First-principles data

Crystal; Symmetry; Case; lab value; Functional; Result
NaLa23V7O44(PO4); P1; -; -; HSE06; "density 5.71 g/cm³; energy above competing phases 64 meV/atom"
C15 ZrFe₂; Fd-3m; -; ordered moment = 2.11 μB (for Fe, leaving out a diffuse negative magnetisation, at 4.2 K, by polarised neutron diffraction, on a single crystal), saturation moment per atom = 1.047 μB (4.2 K, saturation magnetization); GGA-PBEsol; "largest atomic moment 1.73 μB; magnetisation 0.82 T; size of the spin polarisation at Fermi level 15 %; lead of parallel spins over the best other order 42 meV per magnetic atom"
monoclinic AgAu₃Sc₄O₈(1 2 -1) surface; P2/m; -; -; r²SCAN; surface energy 0.83 J/m²
orthorhombic BeCN₂; Cmc2₁; Hᵢ center; -; the study of a defect (r2SCAN+rVV10, against HSE06's band edges); defect's formation energy in mid-gap, under the growth that favours it 0.55 eV
HgSn4Se4; C2/m; -; -; r2SCAN+rVV10; "shear modulus 13 GPa; Young's modulus 32 GPa"
tetragonal hafnium silicon selenide; P4/nmm; -; density = 8.65 g/cm³ (tetragonal, X-ray density); r²SCAN; "density 8.20 g/cm³; energy above competing phases -36 meV/atom; cohesive energy 5.62 eV/atom; states at Fermi level 0.17 per eV per atom"
orthorhombic K₂FeTiO₄; Pca2₁; -; -; r2SCAN+U; "density 3.18 g/cm³; energy above competing phases 28 meV/atom"
tetragonal AlSiAsO₆; P4₂nm; -; -; r²SCAN; "hole self-trapping energy 0.03 eV; depth of the self-trapped hole's level 0.65 eV"
tetragonal La₂YO₄Br; P4/mmm; -; -; r²SCAN; "mean surface energy of the equilibrium shape 0.53 J/m²; share of the equilibrium shape on its main form of face 41 %; flatness of the equilibrium shape 1.86; elongation of the equilibrium shape 1; sphericity of the equilibrium shape 0.87; formation energy of a 5 nm particle -3.421 eV per atom"
LiBiGa6O12; R-3; -; -; r2SCAN+rVV10; "density 6.43 g/cm³; energy above competing phases 208 meV/atom; cohesive energy 4.57 eV/atom"
rhombohedral Li₄AuTa₇O₂₂; R-3; -; -; r2SCANh; formation energy -2.63 eV per atom
tetragonal LiBSe₂; I-42d; -; -; HSE06; computed band gap 2.76 eV
tetragonal BeSiSb₂; I-42d; -; -; HSE06; "computed least direct gap 1.33 eV; density 4.79 g/cm³"
zinc-blende potassium chloride; -; -; -; r2SCAN+rVV10; magnetic moment 0.00 μB per atom
monoclinic Cu₂CdSiS₄; P2₁/m; -; -; r2SCAN+rVV10; formation energy -0.58 eV per atom
orthorhombic CsAsSeS₅; Pmn2₁; -; -; r2SCAN+rVV10; "share of the equilibrium shape on its main form of face 28 %; flatness of the equilibrium shape 1.01"